DFT results

According to r2SCAN+SOC, TaHf3C4 (R-3m) has an electronic DOS in a window of about ±0.2 eV centered on the Fermi energy of 0.206 states/eV per atom.
At the PBE level, a sheet of WS2 (+2.4% biaxial strain in its plane) shows an E_vac − E_VBM of 5.5 eV.
According to PBE, HfZrO4 (P21/m) has a cell length a of 6.369 angstrom, a b-axis length of 3.607 angstrom, a unit-cell parameter c of 6.374 angstrom, a mass density of 8.112 g/cm^3, a nearest-neighbor distance averaged over all atoms of 2.069 angstrom and a ∠(a, c) of the conventional cell of 111.1 deg.
According to r2SCAN, RuPtNi2Al4 (R-3m) (remark: doubtful: it includes the strain energy of another functional's geometry) has a heat of formation of -0.8 eV/atom.
According to PET-OMAD-S+D3(BJ) (machine-learned potential), BiCuCl4 (C2/m) (remark: without LO-TO splitting) has a maximum zone-center phonon frequency (no LO-TO splitting) of 249 cm-1.
At the BLYP level, Al3Ga2Sb2As3 (Cm) shows an electron effective mass m* of 0.03 mₑ.
At the GFN1-xTB (tight binding) level, zinc-blende GaAs (+2% uniaxial strain along [110]) (remark: without LO-TO splitting) shows a maximum zone-center phonon frequency (no LO-TO splitting) of 214 cm-1. Measurements on unstrained GaAs (F-43m) find a highest zone-centre phonon of 269 cm⁻¹ (far-infrared ellipsometry).
At the PBE level, a 2D sheet of Sb2Te3 (+0.5% biaxial strain in its plane) shows a conduction band minimum below the vacuum level of 4.4 eV.
According to PBEsol, a 2D sheet of HgGeI4 has a nearest-neighbor distance averaged over all atoms of 2.986 angstrom, a z_max − z_min of the atomic positions of 3.510 angstrom, a cell length a of 4.240 angstrom, a b-axis length of 7.267 angstrom and an avg. NN distance at the Hg site (6 neighbors) of 3.013 angstrom.
At the r2SCAN+SOC level, Pt2GeSi (Pmn21) shows a N(EF) of 0.218 states/eV per atom.
According to PET-MAD-S 1.6 (machine-learned potential), Ru2Mo (Fd-3m) has a heat of formation of 0.3 eV/atom.
According to r2SCAN, hexagonal close-packed Pt has an electronic DOS in a window of about ±0.2 eV centered on the Fermi energy of 1.727 states/eV per atom and an average Fermi velocity of 4.053 10⁵ m/s.
According to Stillinger-Weber (force field), Hg2SSe (Cm) (remark: without LO-TO splitting) has a maximum zone-center phonon frequency (no LO-TO splitting) of 338 cm-1.
According to r2SCAN, Ni4SiGe3 (Pm) has a shortest center-to-vertex distance in the Si coordination polyhedron of 2.259 angstrom and a maximum distance from Si to its first-shell neighbors of 2.425 angstrom.
At the PBEsol level, Sc4AlN5 (R-3m) (remark: doubtful: the gap is so narrow that the bands may be crossed or inverted) shows a theoretical smallest valence-to-conduction band gap at the same k-point of 1.204 eV.
At the PBEsol level, W2InNaO8 (P2) shows a ΔE relative to the P2/c ordered structure (0% unlike pairs) of 7.369 meV/atom.
According to MACE-MPA-0 (machine-learned potential), PbSi4C3Ge2 (I-4m2) (remark: doubtful: it relaxed to a cell whose proportions differ from the given one's by over 8%) has a heat of formation of 0.4 eV/atom.
According to r2SCAN, MoIrSiGe (Pmm2) (at 3 GPa) has a cell length a of 3.020 angstrom, a b-axis length of 4.269 angstrom, a unit-cell parameter c of 12.88 angstrom, a mass density of 11.67 g/cm^3, a nearest-neighbor distance averaged over all atoms of 2.591 angstrom and a shortest center-to-vertex distance in the Si coordination polyhedron of 2.570 angstrom.
According to SCAN, TiO2 (Pca21) (on the lattice of ZrO2) has a theoretical Eg of 2.5 eV. Measurements on unstrained TiO2 (phase not stated) find a band gap of 3.01 eV.
At the PET-OMAD-S (machine-learned potential) level, Sc2InN3 (P-3m1) (-1% biaxial strain in the (10-10) plane) shows a strain energy of 3.071 meV/atom and a mean in-plane stress (negative in compression) of -4.274 GPa.
According to PBE0, HgNa4P2 (R-3m) has a theoretical Eg of 2.3 eV.
At the PBE+D3 level, Zn3CdS3Se (R3m) shows a harmonic average of the effective mass of holes over crystal directions of 0.340 mₑ.
At the r2SCAN level, hcp Sn (P63/mmc) shows an average volume per atom of 27 Å3/atom. In experiments on Sn (I41/amd), the volume is 27.06 Å³/atom (298 K, diffraction).
At the PBE level, Ge3ZrSn2O9 (P-3m1) shows an average volume per atom of 14 Å3/atom.